When cubic Co₁₃La (No. 226) is calculated with r²SCAN, the d ln μ/d ln V of the magnetic moment μ is 0.52 and the incompressibility K is 178 GPa.

When SrLaAsTe (R3m) is calculated with r²SCAN+rVV10, the band gap pressure coefficient is -46.1 meV/GPa, the calculated slope of E_g versus the natural logarithm of volume is 2.31 eV, the calculated dE_g^dir/d ln V is 2.24 eV and the incompressibility K is 50.1 GPa.

We ran r²SCAN+U on triclinic Fe₃MnO₂₄P₆Sb₂ (No. 1) and found that its saturation magnetisation μ_0M_s is 0.025 T.

When monoclinic Nd₄Ni₃O₁₀ (No. 14) is calculated with r²SCAN+U, the average net Bader charge per Nd atom is 2.19 e, the average net Bader charge per Ni atom is 1.39 e and the average net Bader charge per O atom is -1.29 e.

When monoclinic AcK₃O₉Pu₂ (No. 5) is calculated with r²SCAN+U, the average QTAIM atomic volume of K is 19.3 Å3, the average QTAIM atomic volume of Ac is 21.8 Å3, the average QTAIM atomic volume of Pu is 14.2 Å3 and the average QTAIM atomic volume of O is 16.1 Å3.

When rhombohedral MnS₆Ti₃ (No. 148) is calculated with r²SCAN, the Mn local moment is 4.07 μB and the S local moment is 0.03 μB.

We ran r²SCAN on rhombohedral CuGa₄Pd₃ (No. 146) and found that its mean imaginary part of the interband dielectric function from 800 to 2500 nm is 25.

We ran r²SCAN on orthorhombic CrRu (No. 65) and found that its E_f is 0.1 eV atom⁻¹.

We ran r²SCAN on rhombohedral Co₂FeRhSe₆ (No. 146) and found that its E_f is -0.3 eV atom⁻¹.

When Hf3Mn3Ge2Si (P-62m) is calculated with r²SCAN (remark: metallic, and in good metals electrons carry most of the heat), the ratio of bulk modulus to shear modulus is 1.51, the longitudinal wave velocity is 5.07 km s⁻¹, the transverse sound velocity is 3.01 km s⁻¹, the average acoustic velocity is 3.33 km s⁻¹, the Debye temperature is 392 K and the minimum lattice thermal conductivity κ_min is 0.96 W/(m·K).

We ran r²SCAN on tetragonal AgGaIn₂Sn (No. 129) and found that its per-atom electron population of the occupied Ag(4d) states is 9.8, its silver 4d band centre (filled states only, Fermi level at zero) is -5.17 eV, its per-atom electron population of the occupied In(5s) states is 1.3, its indium 5s band centre (filled states only, Fermi level at zero) is -4.97 eV, its per-atom electron population of the occupied In(5p) states is 1.9 and its indium 5p band centre (filled states only, Fermi level at zero) is -3.57 eV.

We ran r²SCAN on Sc3Pd4Cd (R-3m) and found that its optical absorption per unit volume of a small spherical particle in water between 400 and 700 nm is 28 μm²/μm³ and its optical absorption per unit volume of a small spherical particle in water between 700 and 1350 nm is 5.9 μm²/μm³.

When orthorhombic Cu₂Yb (No. 74) is calculated with r²SCAN (remark: metallic, and in good metals electrons carry most of the heat), the ratio of bulk modulus to shear modulus is 2.35, the longitudinal wave velocity is 3.58 km s⁻¹, the transverse sound velocity is 1.86 km s⁻¹, the average acoustic velocity is 2.08 km s⁻¹, the Debye temperature is 240 K and the minimum lattice thermal conductivity κ_min is 0.61 W/(m·K).

We ran r²SCAN+rVV10 on orthorhombic S₆SrTe₃ (No. 36) and found that its average QTAIM atomic volume of Sr is 19.9 Å3, its average QTAIM atomic volume of Te is 23.2 Å3 and its average QTAIM atomic volume of S is 28.7 Å3.

We ran r²SCAN on cubic La₂SnZn (No. 225) and found that its unscreened free-carrier plasma energy ħω_p is 3.57 eV, its energy of the lowest-lying plasmon is 11.82 eV, its total solar absorptance of an opaque surface is 43 %, its visible transmittance T_vis at a film thickness of 10 nm is 21 % and its mean imaginary part of the interband dielectric function from 800 to 2500 nm is 34.

We ran r²SCAN on tetragonal GaTcTi₂ (No. 123) and found that its calculated band gap is 0.0 eV.

When hexagonal AgAsSr (No. 189) is calculated with r²SCAN, the ε_2 at 0.5 eV excluding the intraband (Drude) term is 3.0, the ε_2 at 0.75 eV excluding the intraband (Drude) term is 3.2, the ε_2 at 1 eV excluding the intraband (Drude) term is 3.3, the ε_2 at 1.25 eV excluding the intraband (Drude) term is 3.4, the ε_2 at 1.5 eV excluding the intraband (Drude) term is 8.1 and the ε_2 at 2 eV excluding the intraband (Drude) term is 6.0.

We ran r²SCAN on ScIr3Ge7 (R-3c) and found that its reflectance (λ = 450 nm) is 50 %, its reflectance (λ = 550 nm) is 50 %, its reflectance (λ = 633 nm) is 52 % and its reflectance (λ = 650 nm) is 52 %.

When Ca3P3N7 (P2/c) is calculated with r²SCAN, the calculated band gap is 3.7 eV.

We ran r²SCAN on tetragonal AlGePd₆ (No. 123) (remark: metallic, and in good metals electrons carry most of the heat) and found that its ratio of bulk modulus to shear modulus is 3.49, its longitudinal wave velocity is 4.87 km s⁻¹, its transverse sound velocity is 2.22 km s⁻¹, its average acoustic velocity is 2.50 km s⁻¹, its Debye temperature is 304 K and its minimum lattice thermal conductivity κ_min is 0.86 W/(m·K).

We ran r²SCAN on orthorhombic Al₂O₆Te (No. 58) and found that its shortest Al–O bond length is 1.86 Å and its shortest Te–O bond length is 1.88 Å.

We ran r²SCAN on W4Mo3 (C2/m) and found that its reflectance (λ = 450 nm) is 55 %, its reflectance (λ = 550 nm) is 57 %, its reflectance (λ = 633 nm) is 57 % and its reflectance (λ = 650 nm) is 57 %.

In experiments on CsN2Ta (Fd-3m), the band gap is 2.2 eV (powder, diffuse reflectance). When tetragonal CsN₂Ta (No. 122) is calculated with HSE, the calculated band gap is 3.2 eV.

When cubic Pd₄SrY (No. 216) is calculated with r²SCAN, the λ_dip (reflectance) is 540 nm and the reflectivity at the dip wavelength is 50 %.

We ran r²SCAN on triclinic Ag₂GaS₄Y (No. 1) and found that its electron effective mass along an axis tilted 14 degrees from [101] is 0.31 m₀, its electron effective mass along an axis tilted 18 degrees from [111̄] is 0.33 m₀ and its electron effective mass along an axis tilted 25 degrees from [011] is 0.37 m₀.

When rhombohedral O₁₂PoTl₆ (No. 148) is calculated with r²SCAN, the ε_2 at 0.5 eV excluding the intraband (Drude) term is 1.6, the ε_2 at 0.75 eV excluding the intraband (Drude) term is 1.0, the ε_2 at 1 eV excluding the intraband (Drude) term is 1.3, the ε_2 at 1.25 eV excluding the intraband (Drude) term is 2.2, the ε_2 at 1.5 eV excluding the intraband (Drude) term is 2.5 and the ε_2 at 2 eV excluding the intraband (Drude) term is 2.7.

When tetragonal AgGe₃Pt₄Y₂ (No. 115) is calculated with r²SCAN, the ε_2 at 3 eV excluding the intraband (Drude) term is 12 and the ε_2 at 5 eV excluding the intraband (Drude) term is 6.9.

When rhombohedral Ga₄RhRu₂Y (No. 166) is calculated with r²SCAN, the real dielectric function ε_1(633 nm) is 1.4 and the imaginary permittivity ε″ at 633 nm is 21.

When LaNi5Al7 (Imm2) is calculated with r²SCAN, the V_zz at the La nucleus is 5.94 ×10²¹ V/m², the electric field gradient asymmetry η at the lanthanum nucleus is 0.24, the magnitude of the La quadrupole coupling constant is 29.6 MHz and the highest La NQR frequency is 6.30 MHz.

We ran r²SCAN+rVV10 on KLiAgCl3 (P21/m) and found that its electron effective mass m* is 0.58 m₀.

We ran r²SCAN on La(CN2)Cl (P21/m) and found that its conduction-band effective mass at 9° from the a axis is 1.6 m₀, its electron m* at 9° relative to the a–b plane normal is 3.0 m₀ and its electron mass parallel to the b-axis is 9.3 m₀.

We ran r²SCAN+U on monoclinic AgAs₃H₂Mn₃O₁₂ (No. 15) and found that its maximum sphere-projected spin moment is 4.29 μB and its E(best non-AM order) − E(best AM order) is -0.1 meV per magnetic atom.